DFT results

Mn₂Co₂PtNi₃ (C2/m) was studied in WC (remark: not the ground state), where its calculated band gap equals 0.00 eV. Within PBEsol, NbNi₂Al₃ (P4/mmm) is found to have a bulk modulus of 166 GPa. AuSbO₂ (R3̄m) was studied in AM05, where its lowest optical phonon at the zone centre (negative if imaginary) equals 20.92 cm⁻¹. Within r²SCAN, Ag3AlF8 (C222) (+2% uniaxial strain along [100], other dimensions held) is found to have a density of states within about 0.4 eV of the Fermi level of 0.501 states/eV per atom, an energy relative to the unstrained cell of 0.374 meV/atom and a uniaxial stress, positive in tension of 0.964 GPa. CsZn₂I₅ (C2) was studied in HSE06, where its lattice constant a equals 12.82 Å, its lattice constant b equals 6.483 Å, its lattice constant c equals 8.787 Å, its density equals 4.125 g/cm³, its mean distance to the nearest neighbour equals 2.780 Å and its β of the conventional cell equals 98.05 °. Within PBEsol, CaCoNiSi₂ (I4̄m2) is found to have an elastic constant C33 of 190.2 GPa, an elastic constant C44 of 86.35 GPa, a Poisson's ratio (Hill average) of 0.271, a longitudinal speed of sound in a polycrystal of 6.489 km/s, a transverse speed of sound in a polycrystal of 3.639 km/s and an elastic Debye temperature of 492.9 K. Ta2MoS5Se (Cm) was studied in r2SCAN+D3(BJ), where its formation energy equals -1.14 eV per atom. LiMgNiPb (F4̄3m) was studied in r²SCAN, where its elastic constant C44 equals 59.72 GPa, its Poisson's ratio (Hill average) equals 0.257, its longitudinal speed of sound in a polycrystal equals 4.024 km/s, its transverse speed of sound in a polycrystal equals 2.300 km/s and its elastic Debye temperature equals 300.1 K. CsMoBr₆ (R3̄m) was studied in AM05, where its magnetic moment equals 0.12 μB per atom. Within r²SCAN, BaHgAsF (P4/nmm) (P = 4.5 GPa) is found to have a calculated band gap of 0.00 eV. C₂H₄N₂Se₂ (P2₁/c) was studied in HSE06+D3, where its lattice constant a equals 4.185 Å, its lattice constant b equals 8.365 Å, its lattice constant c equals 8.347 Å, its density equals 2.553 g/cm³, its mean distance to the nearest neighbour equals 1.205 Å and its β of the conventional cell equals 107.7 °. Mg₃Cd₂Zn₃O₈ (Cm) (P = 6 GPa) was studied in PBEsol, where its electron effective mass equals 0.21 electron masses. BaCd₂P₂ (P3̄m1) ((112̄0) in-plane biaxial strain of -3%) was studied in PBEsol, where its lowest optical phonon at the zone centre (negative if imaginary) equals 70.95 cm⁻¹. A15 V3Ga (Pm-3n) was studied in PET-OMat-S (machine-learned potential), where its volume equals 13.7 Å³ per atom. Within HSE06, chalcopyrite copper gallium sulfide (+1.5% strain along the [100] axis, no transverse cell relaxation) is found to have a calculated smallest direct gap of 2.131 eV, a hole mass (harmonic mean over directions) of 0.509 m_e and a uniaxial stress, positive in tension of 1.565 GPa. As measured, unstrained CuGaS2 (chalcopyrite, I-42d) has a band gap of 2.49 eV (direct). As measured, unstrained CuGaS2 (I-42d) has a hole mass of 0.69 m_e (single crystal, Hall-effect analysis). Within v2-sregTM, YInCl₆ (C2/c) is found to have an electron effective mass of 0.93 electron masses. fcc tungsten was studied in optB88-vdW, where its density of states within about 0.2 eV of the Fermi level equals 1.318 states/eV per atom and its mean Fermi velocity equals 4.650 10⁵ m/s. Au₂InGaTe₄ (I4̄2m) was studied in TM, where its density of states within about 0.2 eV of the Fermi level equals 0.057 states/eV per atom. Within rVV10, C₂H₁₀N₂OTe₃W (P2₁/c) is found to have a bulk modulus of 17 GPa. Within HSE06@PBE, SnGe₃Se₃Te (Pm) (sheared by +2.25% between the [010] and [100] axes) is found to have a calculated band gap of 0.88 eV. Within LAK, Cs4MgAs2 (R-3m) is found to have a volume of 50.0 Å³ per atom. Within PBEsol, Pt₅CuAl₄ (P4/mmm) is found to have a formation energy of -0.85 eV per atom. Within r2SCAN+rVV10, L11 PtCu is found to have a density of states within about 0.2 eV of the Fermi level of 0.393 states/eV per atom and a mean Fermi velocity of 7.954 10⁵ m/s. Within GAM, MgCd₂ZnS₄ (P4̄2m) (remark: without LO-TO splitting) is found to have a highest zone-center phonon of 307 cm⁻¹. Within PBEsol, Cr₄SbP₇ (P1) is found to have a calculated band gap of 0.00 eV. Within WC+SOC, CaRuCuSi₂ (I4̄m2) ((001) in-plane biaxial strain of -0.5%) is found to have a density of states within about 0.2 eV of the Fermi level of 0.548 states/eV per atom. Within HSE06, NiCo₂CuSn₄ (C2/m) is found to have a density of states within about 0.2 eV of the Fermi level of 0.390 states/eV per atom. SrLaRu2Si2 (P4mm) was studied in PBEsol+DMFT, where its largest lasting moment of a d shell in the paramagnet equals 0.057 μB, its largest instantaneous moment of a d shell equals 1.420 μB and its mass enhancement of the quasiparticles equals 1.042. Mg₂Zn₅Se₂Te₅ (R3m) was studied in HSE06, where its calculated band gap equals 1.58 eV. Within EAM (force field), TiMo₄ (C2/m) is found to have a volume of 16.0 Å³ per atom. Within HSE06, stannite silver zinc tin sulfide (P = 4.5 GPa) is found to have a volume of 21.7 Å³ per atom. Ge₃SSe₃Te₂ (P3m1) ((0001) in-plane biaxial strain of -2.4%) was studied in r2SCAN+rVV10, where its density of states within about 0.2 eV of the Fermi level equals 0.486 states/eV per atom.